DFT results

[PBE+rVV10L] MoN in P63/mmc: volume per atom = 10.0 Å³/atom; vs measured: MoN (P63mc): volume 10.01 Å³/atom (diffraction)